Computed values

formula  space group  system  lab value  method  remark  result
AuH2K  Immm  -  -  MS1  -  formation energy per atom -0.13 eV atom⁻¹
Cd4MgSe5TeZn  Cm  -  -  HSE06  -  density 5.136 g cm⁻³; nearest-neighbor distance averaged over all atoms 2.591 Å; lattice constant a 16.02 Å; cell length b 4.317 Å; unit-cell parameter c 10.31 Å; lattice parameter β (conventional cell) 105.6 deg
HgSb2  I4_122  -  -  HSE06  -  volume per atom 32.3 Å³/atom
Na2PdO2  R-3m  -  -  r²SCAN  -  formation energy per atom -0.77 eV atom⁻¹
InRh2Sn3  Fmm2  -  -  GGA-PBEsol  -  average DOS within approximately ±0.4 eV of the Fermi level 0.443 states/eV per atom; G_Hill 55.82 GPa; Hill Young's modulus EH 145.8 GPa; max. Γ phonon freq. (computed cell) 232.0 cm-1; alloy formation enthalpy from the I4/mcm parent compounds RhSn2 and RhIn2 -5.800 meV/atom; VRH Poisson's ratio 0.306
SrMgPtSi2  F222  -  -  LDA  -  average DOS within approximately ±0.4 eV of the Fermi level 0.363 states/eV per atom
Bi2Sn3Sb6  R3m  -  -  r²SCAN  -  average DOS within approximately ±0.4 eV of the Fermi level 0.360 states/eV per atom
Cd2Hg2SeS2Te  Pm  -2% uniaxial strain along [010]  -  r²SCAN  -  elastic strain energy 1.597 meV/atom; uniaxial stress σ (positive in tension) -0.848 GPa
Cl4CsF2KMn  I-4m2  -  -  rMS-RPBEl  -  calculated band gap 1.75 eV
BiLuO3  R3c  -  -  MACE-MPA-0 (machine-learned potential)  -  formation energy per atom -2.60 eV atom⁻¹
ordered BeSe0.5S0.5  Imma  -  -  rVV10  -  conduction-band effective mass 0.47 m_0
BrCaI2K  P1  -  -  GW (G0W0 from r2SCAN)  -  calculated Eg (direct) 6.488 eV
O5Pb2W  C2/c  -  -  GGA-PBEsol  -  Debye temperature derived from elastic moduli 260.1 K
ordered Ga0.2Al0.8P  I-4  +0.8% biaxial strain in the (001) plane  -  BEEF-vdW  -  calculated band gap 1.79 eV
Ge3Se  Cmcm  -  -  optPBE-vdW  -  formation energy per atom 0.20 eV atom⁻¹
Cd4SnSiO8  I-4  -  -  TASK  -  conduction-band effective mass 0.32 m_0
PdAuAgCu  P4mm  -  -  r²SCAN  -  bulk resistivity × MFP, basal plane 11.14 10⁻¹⁶ Ω m²; ρλ along the c-axis 11.35 10⁻¹⁶ Ω m²
cubic perovskite barium metasilicate  -  -  -  LDA  -  B0 216 GPa
Cr3FeMo2  R-3m  at 12 GPa  -  GGA-PBEsol  -  lowest ω_opt(Γ) (< 0 if imaginary) 150.4 cm-1
HfLuO6Ta  P4_2nm  -  -  GGA-PBEsol  -  lowest ω_opt(Γ) (< 0 if imaginary) 63.51 cm-1; mean electronic dielectric constant ε∞ 4.937; orientationally averaged refractive index in the long-wavelength limit 2.222; birefringence Δn (ne − no) 0.110
MgCd2Hg2Te5  I-4m2  -  -  r²SCAN  -  formation energy per atom -0.51 eV atom⁻¹
half-Heusler BiFeNb  -  -  -  PET-OMat-S+D3(BJ) (machine-learned potential)  -  B0 153 GPa
ordered GaSe0.75S0.25  P6_3mc  -  -  rVV10  -  formation energy per atom -0.60 eV atom⁻¹
rock salt thallium(I) bromide  Fm-3m  -  TlBr (Pm-3m): volume 31.52 Å³/atom (diffraction)  HSE06  -  volume per atom 38.6 Å³/atom
MgYAuGa  F-43m  -  -  GGA-PBEsol  -  stiffness matrix element C44 40.46 GPa; Drude ħω_p (rms average over x, y and z) 5.787 eV; ρ0λ averaged over transport directions 13.64 10⁻¹⁶ Ω m²; VRH Poisson's ratio 0.339; polycrystalline longitudinal sound velocity 3.888 km s⁻¹; speed of sound (shear waves, polycrystal) 1.917 km s⁻¹
Mg2PdPt  I4/mmm  -  -  r²SCAN  -  bulk resistivity × MFP, basal plane 14.17 10⁻¹⁶ Ω m²; ρλ along the c-axis 9.210 10⁻¹⁶ Ω m²
ordered CdS0.25Se0.25Te0.5  P3m1  -  -  MACE-MPA-0 (machine-learned potential)  without LO-TO splitting  ω_max(Γ) 245 cm-1
CuPd2Pt  P4/mmm  -  -  SevenNet-0 (machine-learned potential)  -  formation energy per atom -0.06 eV atom⁻¹
ordered Ga0.5Al0.5As  P3m1  +1% biaxial strain in the (0001) plane  -  LDA  -  calculated Eg (direct) 0.594 eV
CdI6Sr2  P-31m  -  -  rVV10  -  stiffness matrix element C44 5.18 GPa; max. Γ phonon freq. (computed cell) 138.2 cm-1; VRH Poisson's ratio 0.310
Ca2MgO4Sr  Cmmm  -  -  LDA  -  directional harmonic mean hole mass ⟨1/mh*⟩⁻¹ 0.832 m_0
S2SeZn3  Immm  -  -  MACE-MPA-0 (machine-learned potential)  -  volume per atom 17.5 Å³/atom